Compound & Symmetry & System & Theory & Result & observed \\
\hline
orthorhombic MoW$_{4}$ & Fmmm, orthorhombic & (100) plane strained biaxially by -1.5% & LDA (VWN) & N(E) within ~0.2 eV of E$_{F}$ 0.517 states/eV per atom & - \\
monoclinic silver carbonate & C2/c, monoclinic & keeping the K$_{2}$CO$_{3}$ lattice & r2SCAN+D3(BJ) & calculated E$_{g}$ 0.9 eV & unstrained Ag2CO3 (monoclinic, P21/m): band gap = 2.36 eV (powder, UV-vis diffuse reflectance) \\
monoclinic Ni$_{4}$CoRu$_{3}$ & P2/m, monoclinic & sheared by +3.38% between the [001] and [010] axes & DFT-PBE & magnetic moment per atom 0.4 μB/atom & - \\
trigonal Sc$_{2}$Ge$_{2}$Te$_{5}$ & P$\bar{3}$m1, trigonal & ε = +1% along [1$\bar{1}$00], all other strain components zero & DFT (LDA) & calculated E$_{g}$^dir 0.735 eV & - \\
B2 RuTi & Pm$\bar{3}$m, cubic & - & DFT-PBEsol & bulk modulus B 235 GPa & - \\
PtCuAl & P3m1 & at 9 GPa & revTPSS & calculated E$_{g}$ 0.0 eV & - \\
MoPb2 & P6222 & - & PET-OMat-S (machine-learned potential) & V/N 23 A^3/atom & - \\
orthorhombic SnOsO & Pmn2$_{1}$, orthorhombic & (001) plane strained biaxially by +2.4% & HSE06@PBE & calculated E$_{g}$^dir 1.613 eV & - \\